Simulation summary

At the rMGGAC level, L12 CrPt₃ shows a net spin moment of 0.80 μ_B/atom. As measured, CrPt3 (Pm-3m) has a net moment of 0.63 μB/atom (from the magnetisation, on an annealed alloy).
According to r2SCAN, Fr₂MnI₂Cl₄ (I4/mmm) (under biaxial strain of -1% in the (001) plane) has a net spin moment of 0.33 μ_B/atom.
At the rVV10 level, VSnS₂Se₂ (P3̄m1) (under biaxial strain of +1% in the (0001) plane) shows a net spin moment of 0.17 μ_B/atom.
According to r²SCAN0, RbFeTe2 (C2/c) has a net spin moment of 0.00 μ_B/atom.
At the HSE06 level, YCo₂Si₂ (I4/mmm) (in the YAu₂Si₂ lattice) shows a net spin moment of 0.60 μ_B/atom.
According to vdW-DF-C09, MnAu₅ (Cmmm) has a net spin moment of 0.72 μ_B/atom.
According to LDA, FeNi₂HgN (P4/mmm) has a net spin moment of 0.42 μ_B/atom.
According to HSE03, Mn₂FeSn (F4̄3m) has a net spin moment of 2.83 μ_B/atom. In the lab, Mn2FeSn (alloy, P63/mmc) shows a saturation moment per atom of 1.045 μB (5 K, neutron powder diffraction).